Simulation summary

At the DFT-PBEsol level, W2NbTa [#123] shows a density of electronic states g(E) within roughly 0.4 eV on either side of the Fermi level of 0.712 states/eV per atom. According to DFT (LDA), the (010) surface of Sn3GeSi2 [Cm] (4.2 Å film, hydrogen-capped) (remark: doubtful: it includes the strain energy of another functional's geometry) has a surface energy referenced to the bulk and molecular H2 of 0.133 J m-2. According to DFT-PBEsol, the (100) face of uranyl oxide [#19] (5.2 Å thick layer) has an E_vac − E_CBM of 5.77 eV. At the DFT-r2SCAN level, PtNb2 [#129] shows a V/N of 17.2 Å³ per atom. At the DFT-PBEsol level, the (110) face of magnesium germanium nitride [#122] (8.3 Å thick layer) shows a surface energy per unit area of 1.87 J m-2. According to DFT (LDA), a W_In center (site 2 of 2) in gamma-indium(II) selenide [#160] (1 of 14 replaced) (remark: doubtful: the moment doesn't fit the electron count, so bands are partly filled on this k-mesh) has a total spin moment ms of the cell of 1.25 μB and a max. atomic spin moment ms of 0.702 μB. At the DFT-HSE06 level, NiPd2CoFe4 [#139] (remark: doubtful: it includes the strain energy of another functional's geometry) shows a formation energy of -0.19 eV atom⁻¹. According to DFT-PBEsol, a film, in (11-20) orientation, of palladium monoselenide (~11 Å thick, outermost Se replaced by Te) has a theoretical energy gap of 0.00 eV. According to DFT-r2SCAN, In6Pd5 [#12] has a cell parameter a of 7.999 Å, a lattice constant b of 13.61 Å and a c of 4.573 Å. According to DFT-r2SCAN, PtTe [#131] has a density of electronic states g(E) within roughly 0.2 eV on either side of the Fermi level of 0.090 states/eV per atom. At the WC level, an Y_Te (q = 0) center in SnY5Te4 [#87] (30-site supercell, all Δμ = 0 relative to the elemental phases) (remark: doubtful: it includes the strain energy of another functional's geometry) shows a ΔEf of 5.25 eV. At the DFT-HSE06 level, a Zr_Ti center (14-fold site) in NiMo2Ti3 [#123] (8.33% Zr substitution) shows a density of electronic states g(E) within roughly 0.4 eV on either side of the Fermi level of 0.832 states/eV per atom. According to DFT-r2SCAN, a neutral La vacancy (14-fold site) in Mg3La4 [P2/m] (28-atom cell) has a density of electronic states g(E) within roughly 0.4 eV on either side of the Fermi level of 1.196 states/eV per atom. According to DFT-r2SCAN, CuInS2 [R3m] has a V/N of 21.2 Å³ per atom. In experiments on CuInS2 (I-42d), the volume is 21.22 Å³/atom (diffraction). According to BEEF-vdW, AgCo7Ta4 [#166] has a density of electronic states g(E) within roughly 0.4 eV on either side of the Fermi level of 1.495 states/eV per atom, a spin polarization ratio near the Fermi energy of -11.23 % and a max. atomic spin moment ms of 0.300 μB. According to SevenNet-0 (machine-learned potential), MgCr5Te3Se5 [Cm] has a ΘD (elastic) of 252.2 K. At the HISS level, CdZn2STe2 [I-4m2] shows a theoretical energy gap of 2.08 eV. At the HISS+SOC level, the (11-20) face of TaWVC3 [#156] (6.1 Å thick layer) shows a density of electronic states g(E) within roughly 0.2 eV on either side of the Fermi level of 0.238 states/eV per atom. According to DFT-r2SCAN, CoNa3O2 [#136] has a V/N of 16.6 Å³ per atom. At the DFT-PBEsol level, the (110) surface of HfIr5Al4 [P4/mmm] (8.4 Å film) shows a surface energy per unit area of 2.46 J m-2. According to DFT-HSE06, a Cu_Pt center in Sn4PdPt [#123] (1 of 4 replaced) has a density of electronic states g(E) within roughly 0.4 eV on either side of the Fermi level of 0.307 states/eV per atom. At the DFT-PBEsol level, the (100) face of Sn4AgSe5 [#87] (9.2 Å thick layer) shows a surface energy per unit area of 0.30 J m-2. According to HSEsol, the (11-20) face of AlGa2B2As5 [#160] (7.5 Å thick layer) has an ionization energy of 5.56 eV. At the DFT-HSE06 level, Pb4SnSe4Te [Cm] shows a theoretical lowest direct bandgap of 0.640 eV. In experiments on Pb4SnSe4Te (alloy, Fm-3m), the band gap is 0.14 eV (300 K, handbook value).